Simulation summary

Compound  Space group  Case  lab value  Theory  Volume [Å³/atom]
trigonal BeHf5N3  P3m1  -  -  r²SCAN  13.8
cubic PdBi2  Pa-3  ISPIN = 1  PdBi2 (I4/mmm): volume 24.46 Å³/atom (diffraction)  r²SCAN  25.9
KLaF4  P-6  -  -  r²SCAN  15.5
tetragonal Mg5RhPd5Pb  P4/mmm  -  -  r²SCAN  16.3
triclinic Ga16RhSn6TaO40  P1  -  -  r²SCANh  11.8
trigonal GeNb3N4  P-3m1  -  -  r²SCAN  11.1
tetragonal Ta2S  P4/nmm  -  Ta2S (Pbcm): volume 17.35 Å³/atom (diffraction)  vdW-DF3-opt2  16.8
monoclinic Li11Mg2Ga5Al6O24  C2/m  -  -  r²SCAN  8.4
orthorhombic ZnSO4  P2_12_12_1  -  ZnSO4 (Pnma): volume 11.48 Å³/atom (diffraction)  HSE  12.1
CsCl-type RhAl  -  -  -  r²SCAN  13.2
Ba3Y2H12  P4/mbm  -  -  r²SCAN  15.4
rhombohedral BaPbO3  R-3c  -  BaPbO3 (C2/m): volume 15.47 Å³/atom (diffraction)  r²SCAN  15.8
rhombohedral Sb7Te  R3m  -  -  r²SCAN+D4  30.6
orthorhombic PdSbO4  Cmmm  -  -  r²SCAN  11.6
NbNi8  I4/mmm  -  -  r²SCAN  11.2
tetragonal Li2Ag4Ca3Mg3F18  P4/mbm  -  -  r²SCAN+rVV10  11.9
tetragonal Mg2GaF7  P4_2/mnm  -  -  r²SCAN  11.3
monoclinic BiTeOF7  P2_1  -  -  HSE  20.6
monoclinic Pd5Bi  C2/m  -  -  r²SCAN  16.4
trigonal Zr5Ta4C5N4  P-3m1  ISPIN = 1  -  r²SCAN  11.8
tetragonal K2Nb5O9  P4/mmm  -  -  r²SCAN  12.9
monoclinic Zr28Ti8In8Pb5SnC20Bi6Te  Cm  -  -  r²SCAN  18.8
Mg3WO6  Ia-3  -  -  r²SCAN  10.8
SnCN2  R-3m  -  -  r²SCAN+rVV10  16.0